Relaxed structures from a DFT study of Sn on As's site in GaAs (F-43m)

They can include metastable forms and reference structures, such as a clean host or a free molecule. Learned potentials proposed many of the starting structures, and made any amorphous part.

A periodic cell (As26Ga27Sn, charge +1, net moment 2 μB), relaxed in HSE06:
54
Lattice="-8.502 0 8.502 0 8.502 8.502 -8.502 8.502 0" pbc="T T T"
Ga -5.667 5.671 0.013
Ga -8.484 5.67 2.833
Ga -2.84 5.674 2.844
Ga -0.13 2.964 2.946
Ga -5.554 8.459 2.952
As -4.253 4.245 4.246
As -7.077 7.073 4.27
As -9.936 9.88 4.275
Ga -2.831 2.865 5.667
Ga -11.332 5.667 5.668
Ga -5.657 5.672 5.661
Ga -0.011 5.673 5.671
Ga -8.482 8.494 5.69
Ga -2.834 8.479 5.665
Ga -5.656 11.326 5.692
As -7.109 4.269 7.053
As -9.918 7.081 7.083
As -4.253 7.078 7.089
As -12.726 9.881 7.063
As -7.078 9.918 7.096
As -9.907 12.745 7.093
Ga -5.557 2.963 8.365
Ga -0.125 8.462 8.366
Ga -8.498 5.683 8.502
Ga -2.825 5.674 8.486
Ga -11.313 8.496 8.518
Ga -5.667 8.498 8.503
Ga -8.49 11.332 8.51
Ga -2.858 11.331 8.494
As -9.946 4.268 9.891
As -12.734 7.076 9.921
As -7.083 7.085 9.918
Sn -15.571 9.879 9.931
As -9.905 9.918 9.921
As -4.258 9.918 9.916
As -12.729 12.758 9.945
As -7.08 12.753 9.92
As -9.924 15.58 9.93
Ga -5.67 5.682 11.331
Ga -8.498 8.498 11.333
Ga -2.856 8.5 11.325
Ga -11.309 11.326 11.345
Ga -5.67 11.333 11.33
As -9.912 7.078 12.748
As -7.085 9.918 12.741
As -9.913 12.768 12.748
As -12.705 9.931 12.797
As -15.558 12.76 12.775
As -12.748 15.578 12.754
Ga -5.676 8.499 14.143
Ga -8.505 11.331 14.142
As -9.966 9.94 15.536
As -12.755 12.767 15.588
As -15.575 15.578 15.575

A periodic cell (As26Ga27Sn, net moment 1 μB), relaxed in HSE06 with forces of up to 0.11 eV/Å left:
54
Lattice="-8.502 0 8.502 0 8.502 8.502 -8.502 8.502 0" pbc="T T T"
Ga -8.493 5.665 2.837
Ga -5.603 8.443 2.898
As -4.245 4.241 4.248
As -9.904 9.902 4.25
As -7.072 7.058 4.272
Ga -2.826 2.846 5.668
Ga -11.329 5.659 5.672
Ga -5.658 5.671 5.663
Ga -8.479 8.493 5.675
As -7.09 4.275 7.056
As -9.914 7.085 7.084
As -4.241 7.08 7.081
As -12.748 9.904 7.091
As -7.071 9.917 7.088
As -9.91 12.744 7.091
Ga -5.604 2.969 8.448
Ga -0.045 8.445 8.446
Ga -14.159 5.668 8.502
Ga -8.494 5.678 8.502
Ga -2.821 5.677 8.499
Ga -11.325 8.493 8.518
Ga -5.656 8.496 8.499
Ga -8.491 11.331 8.505
As -9.936 4.274 9.908
As -12.726 7.059 9.927
As -7.076 7.087 9.922
Sn -15.578 9.887 9.923
As -9.911 9.919 9.923
As -4.245 9.918 9.918
As -12.712 12.78 9.937
As -7.076 12.752 9.918
As -9.926 15.559 9.918
Ga -11.331 5.672 11.339
Ga -5.655 5.683 11.34
Ga -8.499 8.499 11.339
Ga -2.828 8.496 11.321
Ga -11.33 11.324 11.35
Ga -5.666 11.332 11.332
Ga -8.544 2.968 11.399
As -9.912 7.079 12.756
As -12.725 9.901 12.777
As -7.079 9.915 12.753
As -9.911 12.749 12.756
As -15.561 12.783 12.788
As -12.736 15.59 12.759
Ga -11.325 8.508 14.172
Ga -5.672 8.494 14.168
Ga -14.151 11.325 14.171
Ga -8.502 11.324 14.171
Ga -17 14.177 14.178
As -9.925 9.902 15.57
As -12.742 12.746 15.592
As -15.582 15.56 15.57
Ga -11.322 11.322 16.997

A periodic cell (As26Ga27Sn, charge -1), relaxed in HSE06:
54
Lattice="-8.502 0 8.502 0 8.502 8.502 -8.502 8.502 0" pbc="T T T"
Ga -5.663 2.844 2.834
Ga -8.507 5.68 2.84
Ga -11.331 8.498 2.837
Ga -0.04 2.862 2.878
Ga -5.645 8.473 2.852
As -4.245 4.265 4.252
As -7.073 7.079 4.264
As -9.939 9.924 4.274
Ga -8.498 2.83 5.685
Ga -2.832 2.835 5.665
Ga -5.683 5.673 5.664
Ga -14.165 8.499 5.67
Ga -8.503 8.497 5.663
As -7.066 4.264 7.075
As -9.91 7.075 7.091
As -4.242 7.085 7.074
As -12.725 9.924 7.059
As -7.085 9.923 7.082
As -9.918 12.765 7.081
Ga -11.316 2.832 8.503
Ga -5.617 2.862 8.457
Ga -14.162 5.682 8.495
Ga -8.494 5.652 8.507
Ga -11.338 8.497 8.498
Ga -5.66 8.501 8.494
Ga -0.02 8.47 8.48
Ga -8.503 11.345 8.499
Ga -11.332 14.176 8.513
As -9.926 4.266 9.935
As -12.735 7.078 9.929
As -7.082 7.089 9.919
Sn -15.585 9.947 9.915
As -9.92 9.923 9.917
As -4.246 9.922 9.92
As -12.737 12.771 9.905
As -7.083 12.767 9.918
As -9.933 15.578 9.909
Ga -11.335 5.675 11.319
Ga -8.507 8.501 11.34
Ga -11.351 11.336 11.335
Ga -14.172 14.157 11.33
As -12.755 15.578 12.75
As -9.923 7.086 12.76
As -12.746 9.904 12.757
As -7.08 9.922 12.753
As -9.914 12.742 12.754
As -15.597 12.769 12.765
Ga -11.334 8.528 14.168
Ga -14.167 11.335 14.153
Ga -16.987 14.175 14.17
Ga -11.334 14.161 14.171
As -9.92 9.902 15.583
As -12.75 12.743 15.59
As -15.593 15.58 15.57

A periodic cell (As26Ga27Sn, charge +3), relaxed in HSE06:
54
Lattice="-8.502 0 8.502 0 8.502 8.502 -8.502 8.502 0" pbc="T T T"
Ga -5.675 5.663 0.028
Ga -8.466 5.663 2.828
Ga -2.844 5.675 2.858
Ga -0.233 3.072 3.033
Ga -5.486 8.448 3.026
As -4.254 4.237 4.243
As -7.08 7.077 4.268
As -9.921 9.843 4.264
Ga -2.831 2.885 5.668
Ga -11.335 5.675 5.667
Ga -5.643 5.67 5.661
Ga -0.029 5.674 5.675
Ga -8.464 8.491 5.716
Ga -2.832 8.46 5.667
Ga -5.653 11.315 5.726
As -7.146 4.259 7.049
As -9.919 7.08 7.083
As -4.255 7.073 7.093
As -12.737 9.842 7.077
As -7.075 9.914 7.109
As -9.899 12.734 7.101
Ga -5.471 3.071 8.261
Ga -0.207 8.455 8.277
Ga -8.491 5.707 8.509
Ga -2.818 5.676 8.465
Ga -11.288 8.494 8.537
Ga -5.669 8.494 8.508
Ga -8.48 11.327 8.52
Ga -2.898 11.325 8.493
As -9.948 4.257 9.853
As -12.741 7.082 9.915
As -7.082 7.09 9.919
Sn -15.563 9.763 9.939
As -9.892 9.916 9.924
As -4.272 9.916 9.917
As -7.078 12.751 9.921
As -9.906 15.59 9.944
As -12.735 12.733 9.978
Ga -5.68 5.698 11.322
Ga -8.494 8.495 11.33
Ga -2.88 8.5 11.31
Ga -11.274 11.314 11.35
Ga -5.675 11.331 11.326
As -9.907 7.073 12.745
As -7.084 9.914 12.728
As -9.913 12.787 12.742
As -12.752 15.575 12.747
As -12.685 9.953 12.818
As -15.528 12.736 12.771
Ga -5.689 8.497 14.116
Ga -8.506 11.326 14.101
As -9.989 9.975 15.512
As -12.761 12.786 15.59
As -15.563 15.586 15.588

A periodic cell (As26Ga27Sn, charge +1), relaxed in HSE06:
54
Lattice="-8.502 0 8.502 0 8.502 8.502 -8.502 8.502 0" pbc="T T T"
Ga -2.843 5.676 2.844
Ga -5.598 8.444 2.912
As -4.257 4.226 4.24
As -9.884 9.89 4.221
As -7.08 7.049 4.267
Ga -2.833 2.86 5.666
Ga -11.332 5.666 5.668
Ga -5.654 5.676 5.656
Ga -0.012 5.677 5.676
Ga -8.471 8.498 5.675
Ga -5.647 11.32 5.679
As -7.119 4.284 7.044
As -9.929 7.103 7.073
As -4.247 7.07 7.081
As -12.782 9.891 7.115
As -7.072 9.914 7.09
As -9.909 12.727 7.093
Ga -5.607 3.047 8.437
Ga -0.067 8.445 8.421
Ga -8.508 5.707 8.492
Ga -2.821 5.677 8.486
Ga -11.329 8.5 8.53
Ga -5.66 8.494 8.497
Ga -8.489 11.322 8.511
Ga -2.838 11.319 8.484
Ga -5.667 14.163 8.504
As -9.951 4.28 9.882
As -12.736 7.053 9.922
As -7.081 7.088 9.918
Sn -15.585 9.855 9.918
As -9.912 9.915 9.928
As -4.252 9.915 9.908
As -7.083 12.745 9.918
As -9.931 15.551 9.915
As -12.714 12.784 9.957
Ga -5.655 5.713 11.346
Ga -8.504 8.494 11.338
Ga -2.835 8.501 11.306
Ga -5.676 11.322 11.323
Ga -8.498 14.163 11.333
Ga -8.558 3.046 11.403
Ga -11.325 11.32 11.353
As -7.092 9.915 12.747
As -9.92 7.071 12.753
As -12.725 9.902 12.779
As -15.544 12.787 12.794
As -9.918 12.753 12.754
As -12.734 15.606 12.767
Ga -11.335 8.502 14.168
Ga -5.694 8.5 14.162
Ga -8.517 11.32 14.159
As -9.942 9.901 15.558
As -12.746 12.754 15.586
As -15.587 15.548 15.567

A periodic cell (As26Ga27Sn, charge +2, net moment 1 μB), relaxed in DD-RSH-CAM with forces of up to 0.16 eV/Å left:
54
Lattice="-8.502 0 8.502 0 8.502 8.502 -8.502 8.502 0" pbc="T T T"
Ga -5.671 5.663 0.01
Ga -8.483 5.662 2.825
Ga -2.846 5.675 2.848
Ga -0.144 3.032 2.958
Ga -5.542 8.456 2.964
As -4.258 4.227 4.237
As -9.915 9.862 4.25
As -7.082 7.061 4.263
Ga -2.832 2.87 5.662
Ga -11.333 5.67 5.664
Ga -5.649 5.672 5.652
Ga -0.021 5.672 5.672
Ga -8.471 8.495 5.69
Ga -2.836 8.47 5.66
Ga -5.65 11.32 5.698
As -7.131 4.27 7.04
As -9.925 7.089 7.073
As -4.254 7.066 7.086
As -12.749 9.862 7.079
As -7.073 9.911 7.095
As -9.903 12.724 7.094
Ga -5.544 3.03 8.346
Ga -0.141 8.457 8.344
Ga -8.503 5.704 8.494
Ga -2.82 5.672 8.472
Ga -11.31 8.498 8.526
Ga -5.665 8.493 8.5
Ga -8.484 11.322 8.512
Ga -2.868 11.325 8.484
As -9.953 4.269 9.866
As -12.738 7.065 9.913
As -7.083 7.083 9.914
Sn -15.579 9.845 9.922
As -9.902 9.912 9.922
As -4.261 9.913 9.907
As -7.08 12.744 9.916
As -9.924 15.566 9.927
As -12.724 12.756 9.959
Ga -5.666 5.7 11.331
Ga -8.498 8.494 11.33
Ga -2.859 8.499 11.308
Ga -11.3 11.319 11.346
Ga -5.676 11.323 11.321
As -9.911 7.067 12.742
As -7.09 9.912 12.735
As -9.917 12.768 12.744
As -12.7 9.93 12.799
As -15.54 12.759 12.779
As -12.743 15.584 12.754
Ga -5.688 8.497 14.135
Ga -8.514 11.325 14.126
As -9.975 9.938 15.522
As -12.753 12.768 15.583
As -15.574 15.564 15.57

A periodic cell (As26Ga27Sn, charge +1, net moment 2 μB), relaxed in DD-RSH-CAM with forces of up to 0.11 eV/Å left:
54
Lattice="-8.502 0 8.502 0 8.502 8.502 -8.502 8.502 0" pbc="T T T"
Ga -5.668 5.67 0.013
Ga -8.483 5.67 2.833
Ga -2.84 5.673 2.842
Ga -0.132 2.963 2.947
Ga -5.551 8.459 2.955
As -4.253 4.245 4.245
As -7.079 7.073 4.27
As -9.937 9.879 4.277
Ga -2.831 2.864 5.667
Ga -11.332 5.667 5.668
Ga -5.658 5.671 5.661
Ga -0.009 5.672 5.671
Ga -8.482 8.494 5.69
Ga -2.834 8.477 5.665
Ga -5.656 11.326 5.693
As -7.111 4.269 7.053
As -9.918 7.081 7.083
As -4.253 7.076 7.09
As -12.725 9.879 7.061
As -7.078 9.918 7.096
As -9.906 12.746 7.094
Ga -5.555 2.963 8.364
Ga -0.127 8.463 8.364
Ga -8.498 5.684 8.502
Ga -2.825 5.673 8.488
Ga -11.312 8.496 8.518
Ga -5.666 8.498 8.503
Ga -8.49 11.332 8.51
Ga -2.86 11.331 8.494
As -9.946 4.268 9.889
As -12.734 7.076 9.92
As -7.083 7.086 9.918
Sn -15.573 9.884 9.93
As -9.905 9.918 9.921
As -4.258 9.918 9.916
As -12.728 12.758 9.947
As -7.08 12.752 9.92
As -9.923 15.58 9.931
Ga -5.67 5.682 11.331
Ga -8.498 8.498 11.333
Ga -2.856 8.5 11.324
Ga -11.307 11.326 11.345
Ga -5.67 11.333 11.33
As -9.911 7.077 12.747
As -7.085 9.918 12.741
As -9.913 12.769 12.748
As -12.702 9.934 12.799
As -15.557 12.759 12.775
As -12.748 15.578 12.753
Ga -5.676 8.499 14.142
Ga -8.506 11.331 14.141
As -9.968 9.943 15.533
As -12.755 12.769 15.589
As -15.574 15.578 15.575

A periodic cell (As26Ga27Sn, net moment 1 μB), relaxed in DD-RSH-CAM with forces of up to 0.14 eV/Å left:
54
Lattice="-8.502 0 8.502 0 8.502 8.502 -8.502 8.502 0" pbc="T T T"
Ga -8.494 5.665 2.838
Ga -5.6 8.44 2.902
As -4.245 4.24 4.248
As -7.074 7.057 4.274
As -9.905 9.901 4.251
Ga -2.826 2.844 5.668
Ga -11.328 5.659 5.672
Ga -5.658 5.67 5.663
Ga -8.479 8.493 5.676
Ga -8.499 14.176 5.676
As -7.092 4.276 7.055
As -9.915 7.086 7.083
As -4.241 7.079 7.081
As -12.747 9.904 7.09
As -7.072 9.917 7.089
As -9.91 12.743 7.09
Ga -5.6 2.971 8.445
Ga -0.048 8.442 8.443
Ga -14.159 5.667 8.502
Ga -8.494 5.679 8.502
Ga -2.821 5.676 8.498
Ga -11.325 8.494 8.518
Ga -5.656 8.496 8.499
Ga -8.491 11.331 8.505
As -9.937 4.275 9.906
As -12.725 7.058 9.925
As -7.076 7.088 9.922
Sn -15.577 9.891 9.923
As -9.911 9.919 9.922
As -4.246 9.918 9.917
As -12.711 12.782 9.939
As -7.077 12.752 9.918
As -9.928 15.558 9.92
Ga -11.331 5.671 11.34
Ga -5.655 5.685 11.34
Ga -8.5 8.499 11.339
Ga -2.828 8.497 11.322
Ga -11.329 11.324 11.35
Ga -5.666 11.332 11.332
Ga -8.547 2.97 11.403
As -9.912 7.079 12.756
As -12.724 9.903 12.778
As -7.079 9.915 12.752
As -9.911 12.749 12.757
As -15.559 12.784 12.789
As -12.735 15.591 12.76
Ga -11.325 8.508 14.172
Ga -5.672 8.495 14.167
Ga -14.15 11.325 14.172
Ga -8.502 11.323 14.171
As -9.926 9.903 15.569
As -12.741 12.746 15.592
As -15.58 15.559 15.569
Ga -11.323 11.321 16.998

A periodic cell (As26Ga27Sn, charge -1), relaxed in DD-RSH-CAM with forces of up to 0.10 eV/Å left:
54
Lattice="-8.502 0 8.502 0 8.502 8.502 -8.502 8.502 0" pbc="T T T"
Ga -5.664 2.841 2.834
Ga -8.505 5.677 2.838
Ga -11.331 8.499 2.835
Ga -0.05 2.875 2.887
Ga -5.633 8.462 2.865
As -4.247 4.261 4.252
As -7.076 7.074 4.266
As -9.941 9.922 4.275
Ga -8.497 2.832 5.684
Ga -2.832 2.834 5.666
Ga -5.679 5.675 5.663
Ga -14.165 8.499 5.67
Ga -8.502 8.498 5.663
As -7.068 4.269 7.069
As -9.911 7.077 7.089
As -4.245 7.088 7.079
As -12.725 9.923 7.058
As -7.084 9.921 7.083
As -9.918 12.763 7.082
Ga -5.609 2.875 8.449
Ga -11.318 2.832 8.503
Ga -14.163 5.677 8.496
Ga -8.495 5.653 8.505
Ga -11.337 8.499 8.498
Ga -5.662 8.502 8.497
Ga -0.033 8.458 8.468
Ga -8.502 11.343 8.498
Ga -11.332 14.177 8.51
As -9.932 4.271 9.932
As -12.733 7.073 9.924
As -7.082 7.086 9.918
Sn -15.585 9.943 9.916
As -9.918 9.922 9.916
As -4.247 9.922 9.92
As -12.731 12.775 9.907
As -7.083 12.761 9.918
As -9.935 15.573 9.913
Ga -11.336 5.676 11.323
Ga -8.503 8.502 11.338
Ga -11.347 11.336 11.335
Ga -14.171 14.158 11.332
As -9.92 7.088 12.756
As -12.741 9.909 12.762
As -7.08 9.922 12.754
As -9.914 12.744 12.753
As -15.595 12.773 12.77
As -12.752 15.58 12.75
Ga -11.334 8.524 14.168
Ga -14.168 11.335 14.155
Ga -16.99 14.177 14.171
Ga -11.333 14.162 14.17
As -9.926 9.906 15.577
As -12.75 12.744 15.589
As -15.589 15.575 15.569

A periodic cell (As26Ga27Sn, charge +3), relaxed in DD-RSH-CAM:
54
Lattice="-8.502 0 8.502 0 8.502 8.502 -8.502 8.502 0" pbc="T T T"
Ga -5.678 5.668 0.03
Ga -8.464 5.667 2.825
Ga -2.845 5.674 2.856
Ga -0.228 3.06 3.027
Ga -5.486 8.457 3.025
As -4.255 4.236 4.243
As -7.079 7.079 4.266
As -9.925 9.839 4.268
Ga -2.83 2.881 5.669
Ga -11.334 5.675 5.667
Ga -5.645 5.669 5.661
Ga -0.024 5.671 5.676
Ga -8.464 8.491 5.716
Ga -2.832 8.454 5.667
Ga -5.652 11.317 5.727
As -7.147 4.257 7.05
As -9.919 7.079 7.083
As -4.257 7.07 7.096
As -12.734 9.839 7.073
As -7.075 9.914 7.109
As -9.898 12.732 7.102
Ga -5.476 3.058 8.265
Ga -0.206 8.463 8.279
Ga -8.492 5.704 8.508
Ga -2.817 5.674 8.471
Ga -11.288 8.495 8.537
Ga -5.669 8.494 8.509
Ga -8.479 11.326 8.52
Ga -2.9 11.328 8.492
As -9.949 4.255 9.852
As -12.742 7.084 9.915
As -7.082 7.088 9.918
Sn -15.566 9.786 9.937
As -9.892 9.915 9.924
As -4.271 9.916 9.916
As -7.078 12.75 9.922
As -9.904 15.593 9.943
As -12.734 12.731 9.977
Ga -5.68 5.694 11.322
Ga -8.493 8.495 11.33
Ga -2.881 8.499 11.31
Ga -11.272 11.316 11.35
Ga -5.675 11.33 11.326
As -9.904 7.07 12.743
As -7.085 9.915 12.729
As -9.911 12.791 12.74
As -12.753 15.572 12.747
As -12.68 9.957 12.822
As -15.528 12.734 12.771
Ga -5.69 8.496 14.116
Ga -8.508 11.328 14.1
As -9.995 9.979 15.507
As -12.763 12.79 15.591
As -15.564 15.589 15.59

A periodic cell (As26Ga27Sn, charge +1), relaxed in DD-RSH-CAM with forces of up to 0.13 eV/Å left:
54
Lattice="-8.502 0 8.502 0 8.502 8.502 -8.502 8.502 0" pbc="T T T"
Ga -2.844 5.673 2.844
Ga -5.594 8.441 2.915
As -4.256 4.223 4.241
As -9.882 9.892 4.22
As -7.082 7.048 4.269
Ga -2.833 2.854 5.666
Ga -11.332 5.667 5.668
Ga -5.654 5.673 5.655
Ga -0.013 5.674 5.676
Ga -8.472 8.499 5.674
Ga -2.833 8.5 5.666
Ga -5.647 11.32 5.68
As -7.122 4.286 7.042
As -9.93 7.105 7.072
As -4.247 7.069 7.081
As -12.783 9.893 7.117
As -7.072 9.914 7.091
As -9.91 12.724 7.091
Ga -5.605 3.05 8.435
Ga -0.071 8.442 8.418
Ga -8.509 5.709 8.491
Ga -2.821 5.675 8.486
Ga -11.33 8.501 8.53
Ga -5.66 8.494 8.497
Ga -8.489 11.322 8.511
Ga -2.839 11.319 8.484
Ga -5.667 14.163 8.504
As -9.952 4.281 9.879
As -12.735 7.052 9.92
As -7.081 7.087 9.918
Sn -15.585 9.86 9.918
As -9.911 9.915 9.928
As -4.253 9.914 9.908
As -7.083 12.745 9.918
As -9.933 15.55 9.917
As -12.712 12.786 9.96
Ga -5.653 5.715 11.347
Ga -8.504 8.494 11.338
Ga -2.834 8.503 11.306
Ga -5.677 11.322 11.323
Ga -8.498 14.163 11.333
Ga -8.559 3.049 11.405
Ga -11.324 11.319 11.353
As -7.092 9.914 12.746
As -9.92 7.07 12.752
As -12.724 9.904 12.78
As -15.541 12.789 12.795
As -9.918 12.754 12.755
As -12.733 15.609 12.768
Ga -5.693 8.502 14.163
Ga -8.517 11.32 14.158
As -9.943 9.903 15.557
As -12.746 12.754 15.586
As -15.585 15.546 15.566
